DFT results

formula, symmetry, system, method, remark, result, observed
BaCaNb2O6, P4/mmm, -, SevenNet-0 (machine-learned potential), -, VRH shear modulus G 61.54 GPa; Hill-averaged Young's modulus 164.9 GPa; stiffness matrix element C11 305.6 GPa; stiffness matrix element C12 105.8 GPa; stiffness matrix element C13 101.1 GPa; stiffness matrix element C33 314.2 GPa, -
ordered CuS0.5Se0.5, P3m1, -, HSEsol, -, calculated band gap E_g 0.00 eV, -
magnesium germanium nitride, P3m1, 6 GPa, HSE06@PBE, -, calculated band gap E_g 1.71 eV, "MgGeN2 (Pna21): band gap 4.28 eV (film, optical transmittance)"
TiWAgCu2, I4mm, -, r2SCAN meta-GGA, -, unit cell dimension a 2.730 Å; c 19.42 Å; density ρ 10.71 g/cm³; mean nearest-neighbour (NN) spacing 2.687 Å, -
MgCdZn2O4, Pm, -, DFT (PBE), -, unit cell dimension a 5.442 Å; b-axis length 3.361 Å; c 5.867 Å; density ρ 5.130 g/cm³; mean nearest-neighbour (NN) spacing 2.018 Å; β (conventional cell) 90.51 °, -
NaLaZr2O6, Fm-3m, -, MACE-MPA-0+D3(BJ) (machine-learned potential), -, ΔE_f -3.22 eV atom⁻¹, -
Sc2GaN3, P-3m1, +2.4% isotropic strain within the (0001) plane, DFT (PBEsol), -, average volume per atom 10.9 A^3/atom, -
yttrium orthoaluminate, R3m, -, DFT (PBEsol), -, hole effective mass m_h* harmonically averaged over directions 0.806 mₑ, -
hexagonal molybdenum phosphide, -, -3% isotropic strain within the (10-10) plane, PET-OMAD-S (machine-learned potential), -, lowest zone-center optical phonon frequency (negative if imaginary) 422.6 1/cm, -
CoPt2Cu, I-4m2, -, EAM (force field), -, VRH shear modulus G 58.61 GPa; Hill-averaged Young's modulus 161.5 GPa; stiffness matrix element C11 265.7 GPa; stiffness matrix element C12 197.0 GPa; stiffness matrix element C13 199.0 GPa; stiffness matrix element C33 257.8 GPa, -
SnGe7Si4, P3m1, +1% biaxial strain in the (0001) plane, DFT (PBEsol), -, E_strained − E_unstrained 2.160 meV per atom; mean biaxial stress (tension positive) 1.550 GPa, -
divanadium hydride, I41/amd, -1% isotropic strain within the (001) plane, LAK, -, density of states within about 0.4 eV of the Fermi energy 0.641 states/eV per atom, -
SnSi2, P-3m1, -, GFN1-xTB (tight binding), -, average volume per atom 24.9 A^3/atom, -
Au7Cu, C2/m, +3% isotropic strain within the (100) plane, DFT (PBEsol), doubtful, E_strained − E_unstrained 14.52 meV per atom, -
Li2HfWO6, R3, -, PBEsol0, -, calculated band gap E_g 5.01 eV, -
MoSeTe, -, "free-standing 2D crystal, in-plane strain: -1.2%, biaxial", Stillinger-Weber (force field), -, E_strained − E_unstrained 3.688 meV per atom; avg. in-plane σ_2D (tension > 0) -1.476 N/m, -
LiCaGa, P-6m2, -0.8% isotropic strain within the (0001) plane, DFT (PBEsol), -, average volume per atom 22.2 A^3/atom, -
CuSnAl2S5, P3m1, -, rev-vdW-DF2, -, average volume per atom 18.5 A^3/atom, -
SnSi5C6, P3m1, at 10 GPa, DFT (PBEsol), -, ΔV/V_0 -4.439 %, -
SnGe2Se3, I4/mmm, -, DFT (PBE), -, average volume per atom 24.5 A^3/atom, -
BaAu2, P6/mmm, -, PBE+D3, doubtful, density of states within about 0.2 eV of the Fermi energy 0.306 states/eV per atom; mean Fermi speed 7.046 10⁵ m/s, -
magnesium sulfide, P63mc, -, PBE0@PBE, -, calculated band gap E_g 5.09 eV, -
HfRe2, P63/mmc, +1.5% biaxial strain in the (0001) plane, rev-vdW-DF2, -, density of states within about 0.4 eV of the Fermi energy 0.889 states/eV per atom; E_strained − E_unstrained 9.493 meV per atom; mean biaxial stress (tension positive) 5.911 GPa, -
cubic calcium ruthenium trioxide, -, at the lattice parameters of SrRuO3, DFT (PBEsol), doubtful, magnetic moment per atom 0.36 μ_B/atom, -